DFT results

1. VPS4, nanosheet: LDA mean NN distance 2.097 angstrom, thickness t measured between outermost atomic centres 3.634 angstrom, unit-cell parameter a 6.591 angstrom, lattice constant b 11.04 angstrom, ⟨d⟩ from the V site to its 6 NNs 2.365 angstrom
2. rhombohedral Cs2FI (R-3m): PBE0@PBE calculated Eg 5.29 eV
3. orthorhombic Nb2ScKO6 (Amm2): r2SCAN density of states within about 0.2 eV of the Fermi energy 0.326 states/eV per atom
4. trigonal InAgAu3 (P3m1), ε_biax = +2% in the (0001) plane: PET-OMat-S (machine-learned potential) strain energy per atom 6.230 meV/atom, mean in-plane stress σ∥ (positive = tensile) 2.410 GPa
5. orthorhombic VLaSb3 (Pbcm): PBE E_form -0.59 eV/atom
6. cubic CdCu2Zr (Fm-3m): PBE unit-cell parameter a 6.416 angstrom, mass density 8.318 g/cm^3, mean NN distance 2.778 angstrom
7. trigonal CoCrTe2 (P-3m1): PBEsol E_form -0.03 eV/atom
8. monoclinic PdPt2IrSi4 (Pm): MACE-MPA-0 (machine-learned potential) softest optical mode frequency at q = 0 (negative if unstable) 50.40 cm^-1
9. orthorhombic PdPtCoMn (Pmmm): LDA volume per atom 12.7 Å³ per atom
10. rock-salt NaF, ε_biax = -1% in the (111) plane: PBE softest optical mode frequency at q = 0 (negative if unstable) 235.8 cm^-1, average high-frequency dielectric constant 1.855, static refractive index n(0) averaged over directions 1.362, signed birefringence (nε − nω) 0.004; vs lab value: unstrained NaF (Fm-3m): electronic permittivity 1.7 (square of refractive index), refractive index 1.32
11. ReVS2Se2 (P-6m2): rev-vdW-DF2 density of states within about 0.2 eV of the Fermi energy 0.674 states/eV per atom, DOS spin polarization near EF -13.95 %, largest atomic spin magnetic moment 0.699 μB
12. PbSe (Cmcm): r2SCAN (remark: doubtful: it includes the strain energy of another functional's geometry) E_form -0.63 eV/atom; vs lab value: PbSe (Fm-3m): formation enthalpy -102.9 kJ/mol (298 K)
13. AuCu5Sn6 (C2/m): PBEsol E_form -0.09 eV/atom
14. tetragonal WZrC2 (P4/mmm), using the ZrTaC2 cell parameters: PBEsol second-order elastic constant C13 97.37 GPa, second-order elastic constant C33 575.8 GPa, second-order elastic constant C44 166.5 GPa, ν (Hill average) 0.213, isotropic aggregate VP 6.903 km/s, speed of sound (shear waves, polycrystal) 4.170 km/s
15. monoclinic AuMn (C2/m): PBEsol minimum distance from Au to its nearest neighbors 2.728 angstrom, longest Au bond length in the first coordination shell 2.933 angstrom
16. trigonal ZnMgTe2 (P3m1), ε_biax = +2.4% in the (0001) plane: HSE06@PBE calculated direct band gap 2.034 eV
17. hcp Mg (P6_3/mmc), initial structure: hcp: PBEsol incompressibility 38 GPa; vs lab value: bulk modulus 34.6 GPa (hexagonal, single crystal, from elastic constants)
18. cubic GeSiO4 (F-43m): B3LYP calculated Eg 6.51 eV
19. cubic K3TeF (Pm-3m): PBE+D3(BJ) effective mass of electrons 0.28 m₀
20. MoS2, nanosheet: GLLB-SC calculated direct band gap 2.454 eV
21. tetragonal Mg2RbAsSe (I-4m2), ε_biax = -1.5% in the (001) plane: PBE+D3(BJ) volume per atom 30.9 Å³ per atom
22. hcp Re, under an applied pressure of 2.5 GPa: LDA volume per atom 14.3 Å³ per atom; vs lab value: Re (P63/mmc) at ambient pressure: volume 14.71 Å³/atom (diffraction)
23. cubic PbGaNb6 (Pm-3): MACE-MPA-0 (machine-learned potential) volume per atom 18.4 Å³ per atom
24. tetragonal PtO: r2SCAN mass density 13.61 g/cm^3, mean NN distance 2.045 angstrom, unit-cell parameter a 3.124 angstrom, length of lattice vector c 5.280 angstrom, ⟨d⟩ from the O site to its 4 NNs 2.045 angstrom; vs lab value: density 14.1 g/cm³, a = 3.04, c = 5.33 Å (B17 type)